crystal & space group & system & experiment & method & bulk modulus [GPa] \\
\hline
Mg3ScGaO6 & R3m, no. 160 & - & - & SevenNet-l3i5 (machine-learned potential) & 136 \\
Cu2InGaO4 & P-3m1, no. 164 & - & - & AM05 & 142 \\
PtAu & Pm-3m, no. 221 & - & - & PBE & 182 \\
α-CsPbI3 & Pm-3m & - & CsPbI3 (Pnma): bulk modulus 14 GPa (powder, synchrotron XRD in a diamond anvil cell) & PET-OMAD-S (machine-learned potential) & 16 \\
cubic Li3Bi & Fm-3m & - & - & LDA & 34 \\
LiScO2 & P4_12_12, no. 92 & - & - & r²SCAN & 71 \\
ordered GaAs0.75P0.25 & P-43m, no. 215 & - & - & PBEsol & 73 \\
PrSc3B4O12 & R32 & - & - & MACE-MPA-0+D3(BJ) (machine-learned potential) & 144 \\
Al3PNSb & P3m1, no. 156 & - & - & PET-OMat-S (machine-learned potential) & 72 \\
ordered Sn0.25Ge0.125Si0.625 & Cmm2, no. 35 & - & - & MACE-MPA-0 (machine-learned potential) & 69 \\
RbH & Fm-3m & on the lattice of CsH & RbH (Fm-3m): bulk modulus 10 GPa (powder, high-pressure X-ray diffraction) & PBE & 5 \\
AgLi5AlSn & R3m, no. 160 & - & - & PET-OMat-S (machine-learned potential) & 36 \\